Calculated properties

Within r2SCAN+rVV10, HgCdTe2 (P212121) is found to have an average volume per atom of 33 Å3/atom.
Br5 Cl1 Cu1 Nb1 (P1) was studied in r2SCAN+D4, where its total magnetic moment per atom equals 0.0 μ_B/atom.
When TiGa3 (I4/mmm) is measured, the volume is 15.75 Å³/atom (diffraction). TiGa3 (P63/mmc) was studied in r2SCAN, where its average volume per atom equals 16 Å3/atom.
Experimentally, Ba1 F8 Y2 (C2/m) has a density of 5.08 g/cm³. Within HSE06, Ba1 F8 Y2 (C2/m) is found to have a calculated minimum vertical gap between the valence and conduction bands of 9.60 eV, a density of 4.99 g/cc and a formation energy ΔE$_{cp}$ relative to the most competing phases of -12 meV per atom.
Within r2SCAN+U, Cr1 F6 Rb2 V1 (I4/mmm) is found to have a density of 4.29 g/cc.
Within r2SCAN+U, Cs3MnFe2O6 (I-42d) is found to have an average volume per atom of 18 Å3/atom.
As measured, DyVO4 (I41/amd) has a volume of 13.42 Å³/atom (diffraction). Within PBE, zircon DyVO$_{4}$ is found to have an average volume per atom of 14 Å3/atom.
Lu3O4I (Cmcm) was studied in PBE, where its average volume per atom equals 16 Å3/atom.
Ba2ZrMoO6 (P42/mmc) was studied in r2SCAN+U, where its total magnetic moment per atom equals 0.0 μ_B/atom.
I1 Na1 O2 Rb6 (Fm$\bar{3}$m) was studied in r2SCAN+rVV10, where its density equals 3.21 g/cc and its atomisation energy per atom equals 2.29 eV per atom.
Within PBE, Cl3 S1 Ta1 (Immm) is found to have an average volume per atom of 31 Å3/atom.
In the lab, PbF2 (phase not stated) shows a band gap of 5.8 eV (300 K). orthorhombic PbF$_{2}$ was studied in HSE06, where its calculated band gap equals 5.4 eV.